formula, space group, case, functional, remark, volume per atom [Å^3/atom], lab value
Cd2Re2O7, Fd-3m, -, PBE+D3, -, 12.4, volume 12.13 Å³/atom (diffraction)
Ca6N3H2, C2/m, -, r²SCAN, -, 17.8, -
sodium molybdenum oxide (NaMoO2), No. 13, -, r2SCAN+U, -, 11.7, -
cesium rubidium neptunium oxide (Cs2RbNp2O7), No. 4, -, r²SCAN, -, 18.7, -
Mn(CO3)(O2), P1, -, r2SCAN+U+rVV10, -, 12.1, -
intermetallic CaLa2Co, No. 160, -, r²SCAN, -, 34.4, -
barium aluminum germanide (Ba2AlGe), No. 11, -, r²SCAN, -, 35.4, -
cesium chromium vanadium selenide (CsCr4VSe8), No. 2, -, r²SCAN, -, 22.5, -
potassium mercury nickel bromide (K2Hg2NiBr8), No. 12, -, r2SCAN+U+rVV10, -, 29.6, -
Y6RbC2Br12, No. 2, -, r2SCAN+rVV10, -, 29.1, -
hcp Dy, No. 194, -, HSE06, -, 33.0, "volume 31.53 Å³/atom (49 K, diffraction)"
intermetallic BaLa2, No. 139, -, r²SCAN, -, 45.7, -
hcp Tm, -, -, PBE0, -, 31.2, volume 30.10 Å³/atom (diffraction)
La2GeSi, No. 12, -, r²SCAN, -, 26.4, -
Ba3Sr2Pt, Immm, -, r²SCAN, -, 53.5, -
thallium calcium protactinium selenide (Tl2CaPaSe4), No. 10, -, r2SCAN+rVV10, -, 29.6, -
intermetallic Ba3Sr2Ag, No. 71, -, r²SCAN, -, 56.7, -
Ca5Ge2Sb, No. 140, -, r²SCAN, -, 28.1, -
intermetallic Hf5Sn3, No. 193, -, MS2, -, 21.3, volume 22.19 Å³/atom (diffraction)
barium indium oxide (Ba4In2O), No. 2, -, r²SCAN, -, 39.6, -
nickel molybdenum oxide (Ni2Mo3O8), No. 186, -, r2SCAN+D3, D3 may have made this false, 10.7, -
NaCl-type SmS, -, 4f in valence, PBEsol, -, 23.1, volume 23.15 Å³/atom (diffraction)
AuBa4SbI2, No. 10, -, r2SCAN+rVV10, -, 43.1, -
AgSbO3, Fd-3m, -, revTPSS, -, 13.8, "volume 13.44 Å³/atom (298 K, diffraction)"
Sr5Sn2Bi, I4/mcm, -, r²SCAN, -, 37.7, -
lanthanum rhenium chloride (La7ReCl12), No. 148, -, r2SCAN+rVV10, -, 32.9, -
rubidium bismuth fluoride (Rb2BiF6), No. 14, -, r²SCAN, -, 20.4, -
cesium praseodymium osmium iodide (Cs4Pr6OsI13), No. 12, -, r2SCAN+rVV10, -, 44.3, -
monoclinic CuO, C2/c, -, HSE06, -, 10.8, volume 10.13 Å³/atom (diffraction)
Cu2YCeO2Se2, No. 99, -, r²SCAN, -, 17.0, -
CoCO5, No. 1, -, r2SCAN+U+rVV10, -, 11.7, -
barium rhodium chloride (Ba4RhCl3), No. 13, -, r2SCAN+rVV10, -, 33.8, -